* As1 Hf2 Mg2 P3 in Pm, monoclinic, at 1.5 GPa: PBEsol lowest optical phonon frequency at Γ (imaginary shown as negative) 57.18 cm^-1
* Be1 S2 Se2 Zn3 in Amm2, orthorhombic: r²SCAN+rVV10 average volume per atom 19.5 Å^3/atom
* Rb4HCl3 in Cmmm: PBEsol average volume per atom 33.3 Å^3/atom
* Al5 As2 P3 in I-4m2, tetragonal: PBEsol bulk modulus B0 81 GPa
* Mg2 O4 Si1 in P-3m1, trigonal, +1.5% biaxial strain in the (0001) plane, other dimensions held: PBEsol calculated VBM–CBM gap 4.50 eV; vs expt.: unstrained Mg2 O4 Si1 (forsterite, Pnma): optical gap = 7.5 eV (single crystal, onset of absorption, possibly excitonic, band gap may be higher, optical transmission)
* Be1 H1 Mg1 P1 in P3m1, trigonal: PET-OMAD-S (machine-learned potential) GH 48.42 GPa, isotropic Young's modulus in the Voigt–Reuss–Hill (VRH) scheme 117.4 GPa, single-crystal elastic constant C11 185.6 GPa, single-crystal elastic constant C12 38.60 GPa, single-crystal elastic constant C13 14.06 GPa, single-crystal elastic constant C33 125.5 GPa
* wurtzite BeS, at 4.5 GPa: HSEsol average volume per atom 13.5 Å^3/atom
* Bi2 S1 Sb2 Se1 Te4 in Cm, monoclinic: mTASK effective mass of electrons 0.18 m₀
* OsPSb in Pmn21: TASK calculated VBM–CBM gap 0.64 eV
* Co1 Fe1 Ga1 Ti1 in F-43m, cubic: HSE06 (remark: without LO-TO splitting) top zone-centre optical mode 304 cm^-1
* Ca2 Nb1 O6 Sc1 in R-3, rhombohedral, on the lattice of Sr2ScNbO6: r2SCAN lowest optical phonon frequency at Γ (imaginary shown as negative) -66.45 cm^-1
* Ge1 Ir1 Sr2 in R3m, rhombohedral: HSE06 (remark: doubtful: it includes the strain energy of another functional's geometry) E_form -0.50 eV atom⁻¹
* Al3 Ga4 N3 Sb4 in R3m, rhombohedral: r2SCAN crystal density 5.167 g/cm3, ⟨dNN⟩ 2.197 angstrom, cell length a 3.793 angstrom, unit cell dimension c 68.76 angstrom, mean distance between the nitrogen site and the 4 closest atoms 2.145 angstrom
* Al1 As2 In3 Sb2 in P3m1, trigonal: PBEsol single-crystal elastic constant C44 19.07 GPa, νH 0.302, empirically predicted hardness HV 3.452 GPa, polycrystalline longitudinal elastic wave velocity vl 3.894 km s⁻¹, speed of sound (shear waves, polycrystal) 2.074 km s⁻¹, Debye temperature derived from elastic moduli 222.3 K
* Al1 As3 B1 Ga1 in C2221, orthorhombic: PBEsol (remark: doubtful) static dielectric constant 13.8
* Al7In in Fm-3m: LDA calculated VBM–CBM gap 0.00 eV
* Sr3CaHg2Ge2 in P-4m2: HSE06 average volume per atom 29.0 Å^3/atom
* Hf1 O6 Pb1 Sc2 in R3, rhombohedral: SevenNet-0 (machine-learned potential) (remark: without LO-TO splitting) top zone-centre optical mode 620 cm^-1
* Co1 Fe1 Ni2 in P4/mmm, tetragonal, +2% biaxial strain in the (001) plane: HISS (remark: doubtful: it relaxed to a cell whose proportions differ from the given one's by over 8%) average volume per atom 11.6 Å^3/atom
* Ag1 Cu1 Ga2 S2 Te2 in C2, monoclinic: HSE06 average volume per atom 24.3 Å^3/atom
* Ba1 Cu2 Mg1 P2 in P-3m1, trigonal: LDA E_form -0.66 eV atom⁻¹
* Ir1 Ni1 Ta1 in P63/mmc, hexagonal: r2SCAN average volume per atom 13.9 Å^3/atom
* Al1 Ga1 N2 in P4/nmm, tetragonal, 4 + 4 superlattice: HSE06+BSE n_BSE(589 nm) 2.419
* Cd2 Zn1 in Fm-3m, cubic: optB88-vdW (remark: doubtful) N(E) within ~0.2 eV of EF 0.361 states/eV per atom, average vF 12.46 10⁵ m/s
* Ag2 Cs1 K3 Sb2 in Pm, monoclinic: PBEsol bulk modulus B0 18 GPa
* Ba1 Mg1 Sr1 Te3 in Cmcm, orthorhombic: r2SCAN average volume per atom 37.4 Å^3/atom
* MgBi2O6 in P-31m: rev-vdW-DF2 (remark: without LO-TO splitting) top zone-centre optical mode 545 cm^-1
* Sr5AsP7 in Cm: PET-OMat-S (machine-learned potential) bulk modulus B0 43 GPa
* Hf1 Ni4 Si4 Ta1 in Cmmm, orthorhombic, at 20 GPa: HSE06 N(E) within ~0.2 eV of EF 0.323 states/eV per atom
* Li2InGaO4 in I-4, at 6 GPa: LDA calculated VBM–CBM gap 2.37 eV
* epsilon-Ag3Sn: PBEsol average volume per atom 18.2 Å^3/atom; vs expt.: volume = 18.49 Å³/atom (diffraction)
* ScZrRuZn in F-43m: mBEEF E_form -0.50 eV atom⁻¹